HSE predicts that gallium(III) nitride (GaN) has a theoretical direct gap Eg^dir of 3.21 eV, a theoretical electronic band gap Eg with SOC included of 3.20 eV, a mass per unit volume of 6.11 g/cm³ and an energy relative to competing phases of -554 meV per atom. When it is measured, the band gap is 3.5 eV (wurtzite, 300 K), the band gap is 3.4 eV (wurtzite, optical) and the density is 6.1 g/cm³ (298 K).

HSE gives aluminium tungstate (Al2W3O12) (Pbcn) a theoretical direct gap Eg^dir of 6.18 eV.